First-principles data

Within HSE06@PBE, a sheet of InSb3Se6 is found to have a calculated band gap of 1.01 eV. Within HSE06, the lithium manganese tantalum oxide Li<sub>2</sub>MnTa<sub>3</sub>O<sub>8</sub> (space group R3m) is found to have a calculated band gap of 0.00 eV. Within PBE+D3(BJ), ordered AlSe<sub>0.75</sub>S<sub>0.25</sub> (space group P3m1) is found to have a volume of 23.8 Å³/atom. HfSn (space group Pm-3m) was studied in MACE-MPA-0 (machine-learned potential), where its formation energy equals -0.07 eV/atom. Within rVV10, AsGaP<sub>2</sub>S<sub>6</sub> (space group R3) is found to have a volume of 23.2 Å³/atom. Within r2SCAN, ordered SnS<sub>0.5</sub>Se<sub>0.5</sub> (space group Pmn2<sub>1</sub>) (remark: doubtful: it includes the strain energy of another functional's geometry) is found to have a formation energy of -0.46 eV/atom. A freestanding sheet of S<sub>2</sub>Se<sub>2</sub>VZr was studied in PBE, where its work function equals 5.61 eV. L21 GaMnNi<sub>2</sub> was studied in PBEsol, where its elastic constant C12 equals 177.0 GPa, its elastic constant C44 equals 124.7 GPa, its largest spin moment on one atom equals 3.276 μB and its Poisson's ratio (Hill average) equals 0.382. When GaMnNi2 (Fm-3m) is measured, the C12 is 143 GPa (ultrasonic velocities at room temperature), the C44 is 103 GPa (L2_1 austenite, single crystal, 300 K, near-stoichiometric, ultrasound) and the ordered moment is 2.74 μB (L2_1, for Mn, extrapolated to 0 K by fit, polarised neutron scattering). the calcium scandium vanadium oxide Ca<sub>2</sub>ScVO<sub>6</sub> (space group I4/m) (-1% biaxial strain parallel to (001)) was studied in LDA (remark: doubtful), where its hole mass (harmonic mean over directions) equals 0.663 m_e. CdHgSSe (space group R3m) (at 1 GPa) was studied in PET-MAD-S 1.6 (machine-learned potential), where its volume equals 27.0 Å³/atom. the sodium chromium selenide NaCrSe<sub>2</sub> (space group R-3m) ([0001]–[1-100] shear strain: +4.5%) was studied in LDA (remark: without LO-TO splitting), where its highest zone-center phonon equals 269 cm-1. Within optB88-vdW, the cadmium zinc aluminum oxide CdZnAl<sub>4</sub>O<sub>8</sub> (space group F-43m) (remark: doubtful) is found to have a hole mass (harmonic mean over directions) of 0.904 m_e. Within rev-vdW-DF2, PbSSnTe (space group Pmn2<sub>1</sub>) is found to have a density of 6.867 g/cm³, a mean distance to the nearest neighbour of 2.830 Å, a lattice constant a of 4.336 Å, a lattice constant b of 11.95 Å, a lattice constant c of 4.532 Å and a mean distance from the Pb site to its 3 nearest neighbours of 2.824 Å. Within PW91, alpha-N<sub>4</sub>Si<sub>3</sub> (uniaxially strained by -0.5% along [0001]) is found to have a calculated smallest direct gap of 4.636 eV. Measurements on unstrained N4Si3 (P31c) find an optical gap of 5.6 eV (powder, diffuse reflectance edge). Within PBEsol, MnFePtPd intermetallic (space group Cmmm) (-2% biaxial strain parallel to (001)) is found to have a lattice constant a of 7.497 Å, a lattice constant b of 10.36 Å, a lattice constant c of 2.765 Å, a density of 12.75 g/cm³, a mean distance to the nearest neighbour of 2.558 Å and a shortest distance from Mn to its first shell of neighbours of 2.591 Å. Within SevenNet-0 (machine-learned potential), Sn2GeSiO8 (space group I-4) is found to have a formation energy of -1.81 eV/atom. Within LDA, Cl<sub>6</sub>TeTl<sub>2</sub> (space group Fm-3m) (+2% [001] uniaxial strain, lateral dimensions fixed) is found to have an energy relative to the unstrained cell of 0.957 meV/atom and a uniaxial stress, positive in tension of 0.760 GPa. the iridium selenide IrSe<sub>2</sub> (space group P-3m1) (+1.2% biaxial strain parallel to (0001)) was studied in SCAN, where its density of states at the Fermi level equals 0.604 states/eV per atom and its mean Fermi velocity equals 4.392 10⁵ m/s. Within PBEsol, the copper indium gallium oxide Cu<sub>4</sub>In<sub>3</sub>GaO<sub>8</sub> (space group P-3m1) is found to have a volume of 13.0 Å³/atom. the lead zirconium titanium oxide Pb<sub>3</sub>ZrTi<sub>2</sub>O<sub>9</sub> (space group Pmm2) (+3% biaxial strain parallel to (100)) was studied in PET-OMat-S+D3(BJ) (machine-learned potential), where its energy relative to the unstrained cell equals 10.98 meV/atom and its mean in-plane stress, positive in tension equals 3.977 GPa. ordered W<sub>0.5</sub>Mo<sub>0.5</sub> (space group Cmmm) was studied in PET-MAD-S 1.6 (machine-learned potential), where its lowest optical phonon at the zone centre (negative if imaginary) equals 128.5 cm⁻¹. ordered Si<sub>0.5</sub>Ge<sub>0.5</sub> (space group R-3m) (-2% biaxial strain parallel to (0001)) was studied in Tersoff (force field) (remark: without LO-TO splitting), where its highest zone-center phonon equals 532 cm-1. When Si0.5Ge0.5 (diamond-type random alloy, Fd-3m) is measured, the highest zone-centre phonon is 490 cm⁻¹ (film, 300 K, Raman scattering). Within PET-OMAD-S (machine-learned potential), the titanium zinc tin nitride Ti<sub>4</sub>ZnSnN<sub>2</sub> (space group P-6m2) (+1% biaxial strain parallel to (0001)) is found to have an energy relative to the unstrained cell of 2.225 meV/atom and a mean in-plane stress, positive in tension of 2.590 GPa. Within MACE-MPA-0+D3(BJ) (machine-learned potential), anatase O<sub>2</sub>Ti is found to have a bulk modulus of 181 GPa. As measured, it has a bulk modulus of 190 GPa (anatase, 298 K, isothermal). Within GLLB-SC, the potassium bismuth titanium oxide KBiTi<sub>2</sub>O<sub>6</sub> (space group Fm-3m) (at 8 GPa) is found to have an electron effective mass of 0.37 m_e. hexagonal B<sub>2</sub>Re was studied in PBEsol, where its lowest optical phonon at the zone centre (negative if imaginary) equals 152.1 cm⁻¹. Within PBEsol, the tantalum niobium carbide Ta<sub>6</sub>NbC<sub>7</sub> (space group Immm) (-2% biaxial strain parallel to (010)) is found to have a density of states within about 0.4 eV of the Fermi level of 0.305 states/eV per atom, an energy relative to the unstrained cell of 26.13 meV/atom and a mean in-plane stress, positive in tension of -20.13 GPa. Within PBEsol, Al<sub>3</sub>AsBi<sub>2</sub>Ga<sub>3</sub>Sb<sub>3</sub> (space group Cm) (at 3 GPa) (remark: doubtful: the gap is so narrow that the bands may be inverted) is found to have an electron effective mass of 0.02 m_e. the bismuth ruthenium aluminum oxide Bi<sub>2</sub>RuAlO<sub>6</sub> (space group P4/mmm) was studied in PBE (remark: doubtful), where its magnetic moment equals 0.07 μB/atom. antifluorite Ir<sub>2</sub>P was studied in PBE, where its bulk modulus equals 282 GPa. When it is measured, the bulk modulus is 306 GPa (cubic anti-fluorite (CaF2-type), 300 K, synchrotron powder XRD in diamond anvil cell). the rubidium gold sulfide RbAu<sub>3</sub>S<sub>2</sub> (space group C2/m) was studied in PBE, where its volume equals 30.0 Å³/atom. Within PBEsol, ZnIn2Se4 (space group I-4) (+1% biaxial strain in the (001) plane) is found to have a calculated band gap of 0.92 eV. Experiment gives unstrained ZnIn2Se4 (I-4) a band gap of 1.82 eV.